DFT results

When Mn3Ge in Fm-3m is calculated with hybrid DFT (HSE06), the near-Fermi-level density of states (DOS, window half-width ≈ 0.4 eV) is 0.541 states/eV per atom, the electron spin polarization in an energy window around E<sub>F</sub> is -67.89 % and the max. atomic spin moment m<sub>s</sub> is 4.268 Bohr magnetons. Experiment gives Mn3Ge (P63/mmc) an ordered moment of 2.5 μB (for Mn, roughly, at 100 K, by neutron diffraction, on a powder).